WC gives In5AlN6 [P31m] a volume of 14.8 Å³ per atom. DFT-PBE gives ScFe2P2 [P4/nmm] a volume of 13.1 Å³ per atom. GFN1-xTB (tight binding) gives SiGe [P3m1] a volume of 23.0 Å³ per atom. PET-OMat-S (machine-learned potential) gives ZrTi [Pm-3m] a volume of 20.0 Å³ per atom. SevenNet-0 (machine-learned potential) gives CuBr [P6_3mc] a volume of 23.1 Å³ per atom. In the lab, it shows a volume of 23.77 Å³/atom (diffraction). DFT-PBE predicts that Zr2Pd5Zn5 [Cm] (+0.8% biaxial strain in the (001) plane) has a volume of 16.6 Å³ per atom. EAM (force field) gives Ti3Mo2Cu5 [P3m1] (5 GPa) a volume of 14.5 Å³ per atom. DFT-PBE predicts that Co4Hf4Ge7 [I4/mmm] ((001) plane strained biaxially by +0.5%) has a volume of 15.2 Å³ per atom. DFT-PBE gives Ca3Fe4Ge4 [I-42m] a volume of 18.4 Å³ per atom. PET-OMAD-S (machine-learned potential) predicts that delafossite ScCuO2 [R-3m] (uniaxial strain ∥ [0001]: -1.2%) has a volume of 12.5 Å³ per atom. Measurements on unstrained ScCuO2 (R-3m) find a volume of 12.75 Å³/atom (diffraction). PET-OMat-S (machine-learned potential) gives LuW6Sn6 [P6/mmm] a volume of 19.9 Å³ per atom. GFN1-xTB (tight binding) predicts that wurtzite CuI has a volume of 29.7 Å³ per atom. Measurements on it find a volume of 28.51 Å³/atom (diffraction).